Simulation summary

At the PBEsol level, ordered InP₀.₂₅As₀.₇₅ in Pmn2₁ shows a volume per atom of 27.5 Å³/atom.

According to PET-OMAD-S (machine-learned potential), Ti₃Mo₅ in Im-3m has a volume per atom of 15.2 Å³/atom.

According to MACE-MPA-0 (machine-learned potential), Cr3MoFe16Rh4 in P-43m has a volume per atom of 12.1 Å³/atom.

At the WC level, BaGaGe in P-6m2 shows a volume per atom of 27.2 Å³/atom.

According to r²SCAN, Mn₃Co₃Si₂ in R3m has a volume per atom of 11.7 Å³/atom.

According to HSE06, ordered AlP₀.₂Sb₀.₈ in R3m has a volume per atom of 27.5 Å³/atom.

At the optPBE-vdW level, Y₃Pd₂Ga in P4/mmm shows a volume per atom of 22.3 Å³/atom.

At the PET-MAD-S 1.6 (machine-learned potential) level, BaMgAuAg in R3m shows a volume per atom of 27.6 Å³/atom.

At the MACE-MPA-0 (machine-learned potential) level, TiTaAlN in P-6m2 shows a volume per atom of 13.5 Å³/atom.

At the HSE06 level, BaAl₂O₄ in Ama2 shows a volume per atom of 14.9 Å³/atom. Experiment gives BaAl2O4 (P6322) a volume of 14.88 Å³/atom (diffraction).

At the SevenNet-0 (machine-learned potential) level, Y₅P₄S in I4/m shows a volume per atom of 22.6 Å³/atom.

According to SevenNet-0 (machine-learned potential), Y₃IrCu₂Al₃ in P-62m has a volume per atom of 19.5 Å³/atom.

At the r²SCAN+D3(BJ) level, Ta₄CN in C2/m shows a volume per atom of 13.4 Å³/atom.

According to PET-OMat-S (machine-learned potential), PuTa₂Rh₉ in P-3m1 has a volume per atom of 15.1 Å³/atom.

According to r²SCAN, MgAg₃ZnGa in P2₁/m has a volume per atom of 17.0 Å³/atom.

According to PBEsol, Th₂N₂Se in P-3m1 has a volume per atom of 19.7 Å³/atom.

According to r²SCAN, La₂NBi in P4/nmm has a volume per atom of 27.9 Å³/atom.

According to PBEsol, MgCd₂STe₂ in Cm has a volume per atom of 30.2 Å³/atom.

According to PET-OMat-S (machine-learned potential), LaAuGa2 in Cmcm has a volume per atom of 21.4 Å³/atom.

According to rev-vdW-DF2, ordered SiTe₀.₂₅S₁.₇₅ in P1 has a volume per atom of 25.8 Å³/atom.

According to r²SCAN, CoTi2Se4 in C2/m (remark: doubtful) has a volume per atom of 19.1 Å³/atom.

According to PBEsol, BaMg₃ in P6₃/mmc has a volume per atom of 32.1 Å³/atom.

At the SevenNet-0 (machine-learned potential) level, ordered Hf₀.₅Ti₀.₅Si₀.₅Ge₀.₅O₄ in Imm2 shows a volume per atom of 10.3 Å³/atom.

According to r²SCAN, ordered Sc₂Mg₀.₅Cd₀.₅S₄ in F-43m has a volume per atom of 22.0 Å³/atom.

According to r²SCAN, Co₄NiAl₅ in P4/mmm has a volume per atom of 11.4 Å³/atom.

At the PET-MAD-S 1.6 (machine-learned potential) level, Fr2TeS2 in Cmc21 shows a volume per atom of 39.3 Å³/atom.

At the PET-OMAD-S (machine-learned potential) level, TiAgCuAl in P4mm shows a volume per atom of 14.7 Å³/atom.

At the PBEsol level, Y₂NiSi₂ in C2/m shows a volume per atom of 18.4 Å³/atom.

According to AM05, BaSrSnGeN4 in I-4 has a volume per atom of 16.4 Å³/atom.

At the r²SCAN+SOC level, LaThPt₄Si₄ in Cmmm shows a volume per atom of 18.1 Å³/atom.

At the optB88-vdW level, Cu₄TiTe₄ in I-42m shows a volume per atom of 24.3 Å³/atom.

At the SevenNet-0+D3(BJ) (machine-learned potential) level, GaAlSe3 in Cmc21 shows a volume per atom of 22.7 Å³/atom.